Computed values

TlCrS2 in R3m / DFT-r2SCAN / volume: 20.1 Å³ per atom [measured: volume 19.80 Å³/atom (diffraction)]
Li2ErYTe4 in No. 166 / rev-vdW-DF2 / volume: 28.0 Å³ per atom
BaAgO2 in Cmcm / DFT-r2SCAN / volume: 18.1 Å³ per atom
lead manganite in No. 1 / r2SCAN+rVV10 / volume: 14.5 Å³ per atom
La3Ru8B6 in No. 69 / DFT-r2SCAN / volume: 14.0 Å³ per atom
InSnCl3 in No. 63 / r2SCAN+rVV10 / volume: 28.9 Å³ per atom
K2BiScTe4 in No. 166 / DFT-HSE06 / volume: 34.7 Å³ per atom
(NS2Cl4)2(SO4) in No. 1 / r2SCAN+D3 / volume: 21.7 Å³ per atom